Task: estimate the B3LYP result for rutile GeO₂ (remark: without LO-TO splitting).
Answer: highest phonon wavenumber at q = 0 (without LO–TO splitting) 835 1/cm
In experiments on it, the highest zone-centre phonon is 873 cm⁻¹ (rutile-type, 300 K, micro-Raman spectroscopy).

Q: What does r2SCAN give for ordered Ge₀.₅Si₀.₅As in #8 (remark: without LO-TO splitting)?
A: The highest phonon wavenumber at q = 0 (without LO–TO splitting) is 514 1/cm.

Task: estimate the HSEsol result for AsP₄ in #36 (remark: without LO-TO splitting).
Answer: highest phonon wavenumber at q = 0 (without LO–TO splitting) 499 1/cm

Task: estimate the r2SCAN result for Ti₃Ru₂O₁₁ in #15 (remark: without LO-TO splitting).
Answer: highest phonon wavenumber at q = 0 (without LO–TO splitting) 802 1/cm

Q: What does r2SCAN+D4 give for Ta₂O₃(SeO₃)₂ in #12 (remark: without LO-TO splitting)?
A: The highest phonon wavenumber at q = 0 (without LO–TO splitting) is 977 1/cm.

Q: What does HSE06 give for PbTiO₃ in #160 (remark: without LO-TO splitting)?
A: The highest phonon wavenumber at q = 0 (without LO–TO splitting) is 597 1/cm.
As measured, PbTiO3 (tetragonal, P4mm) has a highest zone-centre phonon of 794 cm⁻¹ (single crystal, A1(LO3) mode, Raman).

Task: estimate the B3LYP result for TiO₂ in #12 (remark: without LO-TO splitting).
Answer: highest phonon wavenumber at q = 0 (without LO–TO splitting) 817 1/cm
In the lab, TiO2 (rutile, P42/mnm) shows a highest zone-centre phonon of 826 cm⁻¹ (single crystal, B2g mode).

Q: What does r2SCANh give for TiGeWO₆ in #9 (remark: without LO-TO splitting)?
A: The highest phonon wavenumber at q = 0 (without LO–TO splitting) is 996 1/cm.

Task: estimate the r2SCANh result for monoclinic Y₂WO₆ (remark: without LO-TO splitting).
Answer: highest phonon wavenumber at q = 0 (without LO–TO splitting) 854 1/cm

Q: What does r2SCAN give for SrLa2O4 in Pnma (remark: without LO-TO splitting)?
A: The highest phonon wavenumber at q = 0 (without LO–TO splitting) is 559 1/cm.

Task: estimate the r2SCAN result for Ga2Nb4O13 in C2/m (remark: without LO-TO splitting).
Answer: highest phonon wavenumber at q = 0 (without LO–TO splitting) 1000 1/cm

Task: estimate the r2SCAN0 result for LaAsO₄ in #180 (remark: without LO-TO splitting).
Answer: highest phonon wavenumber at q = 0 (without LO–TO splitting) 930 1/cm

Task: estimate the r2SCANh result for KAgS in Cmcm (remark: without LO-TO splitting).
Answer: highest phonon wavenumber at q = 0 (without LO–TO splitting) 331 1/cm

Q: What does HSEsol give for Mg₃Te₂Se₂ in #14 (remark: without LO-TO splitting)?
A: The highest phonon wavenumber at q = 0 (without LO–TO splitting) is 338 1/cm.

Task: estimate the r2SCAN+rVV10 result for Bi2RuTe4 in R-3m (remark: without LO-TO splitting).
Answer: highest phonon wavenumber at q = 0 (without LO–TO splitting) 176 1/cm

Q: What does r2SCANh give for Li₂Si(CN₂)₃ in #167 (remark: without LO-TO splitting)?
A: The highest phonon wavenumber at q = 0 (without LO–TO splitting) is 2346 1/cm.

Task: estimate the HSE06 result for Zr7TiNb8O24N8 in P1 (remark: without LO-TO splitting).
Answer: highest phonon wavenumber at q = 0 (without LO–TO splitting) 852 1/cm

Q: What does r2SCAN+rVV10 give for V₂Mo₂O₁₁ in #44 (remark: without LO-TO splitting)?
A: The highest phonon wavenumber at q = 0 (without LO–TO splitting) is 1038 1/cm.

Task: estimate the HSE06 result for FeB2O4 in I-4 (remark: without LO-TO splitting).
Answer: highest phonon wavenumber at q = 0 (without LO–TO splitting) 996 1/cm

Q: What does r2SCAN give for Cs2HfWB2O9 in Pna21 (remark: without LO-TO splitting)?
A: The highest phonon wavenumber at q = 0 (without LO–TO splitting) is 1468 1/cm.

Q: What does r2SCAN give for Li₂Sc₂CO₂ in #166 (remark: without LO-TO splitting)?
A: The highest phonon wavenumber at q = 0 (without LO–TO splitting) is 716 1/cm.

Q: What does PBEsol+U give for Rb₂MnZr₃O₂F₁₂ in #44 (remark: without LO-TO splitting)?
A: The highest phonon wavenumber at q = 0 (without LO–TO splitting) is 777 1/cm.

Task: estimate the r2SCAN result for Ba₃HfNb₄O₁₅ in #100 (remark: without LO-TO splitting).
Answer: highest phonon wavenumber at q = 0 (without LO–TO splitting) 881 1/cm

Q: What does r2SCAN give for wurtzite AgI (remark: without LO-TO splitting)?
A: The highest phonon wavenumber at q = 0 (without LO–TO splitting) is 116 1/cm.
When AgI (P63mc) is measured, the highest zone-centre phonon is 112 cm⁻¹ (nanostructure, Raman scattering).

Task: estimate the PBEsol+U result for Ti₁₆O₃₁ in #38 (remark: without LO-TO splitting).
Answer: highest phonon wavenumber at q = 0 (without LO–TO splitting) 1513 1/cm

Task: estimate the r2SCAN+rVV10 result for RbInS2 in C2/c (remark: without LO-TO splitting).
Answer: highest phonon wavenumber at q = 0 (without LO–TO splitting) 352 1/cm

Task: estimate the HSE06 result for K₃As₄OBr₂Cl₄F₇ in #1 (remark: without LO-TO splitting).
Answer: highest phonon wavenumber at q = 0 (without LO–TO splitting) 785 1/cm

Q: What does PBE0 give for CsReO₄ in #36 (remark: without LO-TO splitting)?
A: The highest phonon wavenumber at q = 0 (without LO–TO splitting) is 1031 1/cm.

Q: What does r2SCAN give for K₂Cr₃Hf₄Si₃O₂₄ in #5 (remark: without LO-TO splitting)?
A: The highest phonon wavenumber at q = 0 (without LO–TO splitting) is 1091 1/cm.

Q: What does r2SCAN give for BiInO₃ in #161 (remark: without LO-TO splitting)?
A: The highest phonon wavenumber at q = 0 (without LO–TO splitting) is 619 1/cm.

Task: estimate the HSEsol result for Ba₃GeO in #176 (remark: without LO-TO splitting).
Answer: highest phonon wavenumber at q = 0 (without LO–TO splitting) 376 1/cm

Task: estimate the r2SCAN+U result for CuB₂O₄ in #122 (remark: without LO-TO splitting).
Answer: highest phonon wavenumber at q = 0 (without LO–TO splitting) 1199 1/cm